Simulation summary

formula & space group & system & method & remark & result & lab value \\
\hline
ordered Mg0.4Cd0.2Zn0.4O & R3m & -2% uniaxial strain along [11-20] & DFT (PBE) & - & mean lateral strain ε_lat 0.656 % & - \\
ordered InTe0.5Se0.5 & R3m & - & optB88-vdW & without LO-TO splitting & ω_max(Γ) 206 cm-1 & - \\
magnesium silicon arsenide (MgSiAs2) & R-3m & +1% biaxial strain in the (0001) plane & DFT (PBE) & - & average DOS within approximately ±0.2 eV of the Fermi level 0.456 states/eV per atom; ⟨vF⟩ 6.031 10⁵ m/s; average in-plane stress (σxx + σyy)/2 (tensile > 0) 1.446 GPa & - \\
tungsten disulfide (WS2) & P6_3/mmc & +1.2% biaxial strain in the (0001) plane & DFT-LDA & - & cell volume per atom 17.3 Å^3/atom & unstrained WS2 (P63/mmc): volume 17.68 Å³/atom (diffraction) \\
Sc2In3GaN6 & P4mm & - & DFT (PBE) & - & a-axis lattice constant 3.249 Å; length of lattice vector c 13.76 Å; theoretical density 6.724 g/cm³; ⟨dNN⟩ 2.214 Å; minimum first-shell distance around Sc 2.110 Å; distance from Sc to its farthest first-shell neighbor 2.388 Å & - \\
SnTe5 & Cmcm & - & PBE+D3(BJ) & doubtful & average DOS within approximately ±0.4 eV of the Fermi level 0.540 states/eV per atom & - \\
L12 Fe3Pd & Pm-3m & spins ferromagnetic & SCAN & - & cell volume per atom 12.9 Å^3/atom & Fe3Pd (Pm-3m): volume 13.91 Å³/atom (diffraction) \\
ordered SnS0.5Se0.5 & Pmm2 & +1.5% uniaxial strain along [001] & DFT (PBE) & - & distance from Sn to its farthest first-shell neighbor 3.292 Å; mean lateral strain ε_lat -0.354 % & - \\
HfSnS2Se2 & Cm & +2.4% biaxial strain in the (001) plane & DFT (PBEsol) & - & cell volume per atom 25.2 Å^3/atom & - \\
sodium zinc fluoride (NaZnF3) & Pnma & -3% biaxial strain in the (001) plane & DFT (PBEsol) & - & me* 0.48 mₑ & - \\
SrMgOS & R3m & at 16 GPa & DFT (PBE) & - & calculated electronic band gap 2.38 eV & - \\
MgBi2TiO6 & R-3 & +1.5% biaxial strain in the (0001) plane & B3LYP & - & calculated direct band gap 4.172 eV & - \\
cubic zirconium nitride & - & +0.75% biaxial strain in the (001) plane & AM05 & - & cell volume per atom 11.9 Å^3/atom & unstrained ZrN (Fm-3m): volume 11.99 Å³/atom (diffraction) \\
SiGeO4 & Cmmm & - & GW (G₀W₀@PBE) & - & calculated electronic band gap 4.69 eV & - \\
KScSn2O6 & Amm2 & - & WC & - & calculated electronic band gap 1.30 eV & - \\
GeSiCSn & P3m1 & +2.4% biaxial strain in the (0001) plane, other dimensions held & DFT (PBEsol) & doubtful: it includes the strain energy of another functional's geometry & ΔE vs. the undeformed cell 31.63 meV atom⁻¹ & - \\
NbP & I41md & -4.5% biaxial strain in the (100) plane, other dimensions held & DFT (PBE) & - & ΔE vs. the undeformed cell 95.20 meV atom⁻¹; average in-plane stress (σxx + σyy)/2 (tensile > 0) -23.11 GPa & - \\
InAuSb2 & R3m & - & PBE+D3(BJ) & without LO-TO splitting & ω_max(Γ) 165 cm-1 & - \\
LaScO3 & P3m1 & on the lattice of LaLuO3 & r2SCAN meta-GGA & - & me* 1.72 mₑ & - \\
PdFeTe2Se2 & P2/m & - & PET-OMat-S (machine-learned potential) & doubtful: it relaxed to a cell whose proportions differ from the given one's by over 8% & cell volume per atom 22.6 Å^3/atom & - \\
V6CN5 & P2/m & +2% biaxial strain in the (001) plane, other dimensions held & DFT-LDA & - & average DOS within approximately ±0.4 eV of the Fermi level 0.846 states/eV per atom & - \\
Pb3HfSn2O9 & Cmmm & on the lattice of Pb3HfTi2O9 & r2SCAN meta-GGA & - & ⟨dNN⟩ 2.154 Å; mean distance d_avg of the 6 nearest atoms from the Sn site 1.999 Å & - \\
TiTaSi4 & Amm2 & - & DFT (PBE) & doubtful: it includes the strain energy of another functional's geometry & ΔHf -0.42 eV atom⁻¹ & - \\
Cs2AuPI6 & P4/mmm & - & r2SCAN+D3(BJ) & - & ΔHf -0.96 eV atom⁻¹ & - \\